Simulation summary

Crystal & Symmetry & Case & Functional & Remark & Result & measured \\
\hline
YTaO4 & I41/amd & - & PBEsol & - & average lattice thermal conductivity at 300 K 2.870 W/(m·K); in-plane (⊥ c) lattice thermal conductivity at 300 K 2.756 W/(m·K); κ$_L$ along the c axis at 300 K 3.096 W/(m·K); direction-averaged lattice contribution to the thermal conductivity at 300 K with every element isotopically pure 2.870 W/(m·K) & - \\
KNa2Sb & Fm-3m & +1.6% biaxial strain in the (001) plane & PET-MAD-S 1.6 (machine-learned potential) & - & average lattice thermal conductivity at 300 K 1.239 W/(m·K); in-plane (⊥ c) lattice thermal conductivity at 300 K 1.223 W/(m·K); κ$_L$ along the c axis at 300 K 1.271 W/(m·K); direction-averaged lattice contribution to the thermal conductivity at 300 K with every element isotopically pure 1.241 W/(m·K) & - \\
ordered In$_{0.25}$Ga$_{0.5}$Al$_{0.25}$P & No. 25 & - & PET-MAD-S 1.6 (machine-learned potential) & - & average lattice thermal conductivity at 300 K 31.35 W/(m·K); direction-averaged lattice contribution to the thermal conductivity at 300 K with every element isotopically pure 32.02 W/(m·K) & - \\
ordered AlAs$_{0.2}$Sb$_{0.8}$ & No. 160 & biaxially strained by -0.8% in the (0001) plane & PET-MAD-S 1.6 (machine-learned potential) & - & average lattice thermal conductivity at 300 K 30.48 W/(m·K); in-plane (⊥ c) lattice thermal conductivity at 300 K 33.48 W/(m·K); direction-averaged lattice contribution to the thermal conductivity at 300 K with every element isotopically pure 31.03 W/(m·K) & - \\
AlB4N5 & R3m & -0.5% biaxial strain in the (0001) plane & PET-OMat-S+D3(BJ) (machine-learned potential) & - & average lattice thermal conductivity at 300 K 203.7 W/(m·K); in-plane (⊥ c) lattice thermal conductivity at 300 K 265.4 W/(m·K); direction-averaged lattice contribution to the thermal conductivity at 300 K with every element isotopically pure 248.1 W/(m·K) & - \\
AlPS$_4$ & No. 82 & - & r2SCAN & doubtful: two programs disagree under PBEsol & average lattice thermal conductivity at 300 K 8.977 W/(m·K); in-plane (⊥ c) lattice thermal conductivity at 300 K 8.358 W/(m·K); κ$_L$ along the c axis at 300 K 10.22 W/(m·K); direction-averaged lattice contribution to the thermal conductivity at 300 K with every element isotopically pure 9.060 W/(m·K) & - \\
Sr$_2$AlVO$_6$ & No. 225 & - & r2SCAN & doubtful & average lattice thermal conductivity at 300 K 9.099 W/(m·K); direction-averaged lattice contribution to the thermal conductivity at 300 K with every element isotopically pure 9.119 W/(m·K) & - \\
SrMoO4 & Cmcm & - & PET-OMat-S (machine-learned potential) & - & average lattice thermal conductivity at 300 K 2.207 W/(m·K); direction-averaged lattice contribution to the thermal conductivity at 300 K with every element isotopically pure 2.222 W/(m·K) & SrMoO4 (I41/a): thermal conductivity 4.04 W/(m K) (in the basal plane, 295 K, quoted from Flournoy and Brixner 1965) \\
GaAl$_2$N$_3$ & No. 164 & 12 GPa & PET-OMat-S (machine-learned potential) & - & average lattice thermal conductivity at 300 K 23.60 W/(m·K); in-plane (⊥ c) lattice thermal conductivity at 300 K 25.31 W/(m·K); κ$_L$ along the c axis at 300 K 20.18 W/(m·K); direction-averaged lattice contribution to the thermal conductivity at 300 K with every element isotopically pure 23.87 W/(m·K) & - \\
ordered ZnSe$_{0.5}$S$_{0.5}$ & No. 115 & - & r2SCAN & doubtful: two programs disagree under PBEsol & average lattice thermal conductivity at 300 K 18.15 W/(m·K); in-plane (⊥ c) lattice thermal conductivity at 300 K 18.91 W/(m·K); κ$_L$ along the c axis at 300 K 16.65 W/(m·K); direction-averaged lattice contribution to the thermal conductivity at 300 K with every element isotopically pure 19.14 W/(m·K) & - \\
CaWO$_4$ & No. 13 & - & PBEsol & doubtful: two programs disagree under PBEsol & average lattice thermal conductivity at 300 K 3.646 W/(m·K); direction-averaged lattice contribution to the thermal conductivity at 300 K with every element isotopically pure 3.655 W/(m·K) & CaWO4 (I41/a): thermal conductivity 4.6 W/(m K) (single crystal) \\
Hf$_2$ZrS$_6$ & No. 162 & - & rev-vdW-DF2 & - & average lattice thermal conductivity at 300 K 8.446 W/(m·K); in-plane (⊥ c) lattice thermal conductivity at 300 K 11.40 W/(m·K); κ$_L$ along the c axis at 300 K 2.537 W/(m·K); direction-averaged lattice contribution to the thermal conductivity at 300 K with every element isotopically pure 8.500 W/(m·K) & - \\
GaB$_2$As$_3$ & No. 119 & - & PET-OMAD-S (machine-learned potential) & - & average lattice thermal conductivity at 300 K 57.77 W/(m·K); in-plane (⊥ c) lattice thermal conductivity at 300 K 70.42 W/(m·K); direction-averaged lattice contribution to the thermal conductivity at 300 K with every element isotopically pure 60.27 W/(m·K) & - \\
GaSb & - & - & r2SCAN & - & average lattice thermal conductivity at 300 K 37.39 W/(m·K); direction-averaged lattice contribution to the thermal conductivity at 300 K with every element isotopically pure 38.36 W/(m·K) & thermal conductivity 33 W/(m K) (zincblende, 298 K) \\
rock-salt MgS & No. 225 & - & PET-OMAD-S+D3(BJ) (machine-learned potential) & - & average lattice thermal conductivity at 300 K 25.34 W/(m·K); direction-averaged lattice contribution to the thermal conductivity at 300 K with every element isotopically pure 26.75 W/(m·K) & - \\
rutile-type ZrO2 & P42/mnm & at 8 GPa & r2SCAN & doubtful: two programs disagree under PBEsol & average lattice thermal conductivity at 300 K 19.40 W/(m·K); κ$_L$ along the c axis at 300 K 23.25 W/(m·K); direction-averaged lattice contribution to the thermal conductivity at 300 K with every element isotopically pure 19.66 W/(m·K) & ZrO2 (phase not stated) at ambient pressure: thermal conductivity 1.97 W/(m K), thermal conductivity 2 W/(m K) (273 to 1473 K) \\